DFT results

G0W0@r²SCAN gives trigonal antimony triiodide (geometry from r2SCAN plus rVV10 nonlocal correlation) a calculated Eg of 3.00 eV. When SbI3 (R-3) is measured, the band gap is 2.3 eV.

optB88-vdW predicts that Cs2Ag2TiS4 (#132) has an atomic volume of 27.7 Å3/atom. When Cs2Ag2TiS4 (P42/mcm) is measured, the volume is 27.35 Å³/atom (153 K, diffraction).

rVV10 predicts that SrIn2As2 (#194) has an a-axis length of 4.326 Å and a unit cell dimension c of 18.349 Å. As measured, SrIn2As2 (P63/mmc) has a = 4.215, c = 18.067 Å (hexagonal).

RPBE predicts that Sr2InNbO6 (#14) has a static relative permittivity of 34.1. As measured, Sr2InNbO6 (phase not stated) has a static permittivity of 26 (ceramic, microwave frequency).

BEEF-vdW gives RbTbSe2 (R-3m) an a-axis length of 4.280 Å and a unit cell dimension c of 24.164 Å. As measured, RbTbSe2 (R-3m) has a = 4.22, c = 23.631 Å (153 K, diffraction).

DD-r²SCANH with spin-orbit coupling predicts that orthorhombic silver chromate (structure from r2SCAN relaxation) has a calculated minimum direct band gap of 2.72 eV.

r²SCANh gives α-lithium oxide an a-axis length of 4.559 Å. In experiments on it, a = 4.614 Å (diffraction).

LC-ωPBE gives zinc-blende CdTe (F-43m) (on the r2SCAN+rVV10 structure) a calculated minimum direct band gap of 5.94 eV. Experimentally, it has a band gap of 1.44 eV (298 K).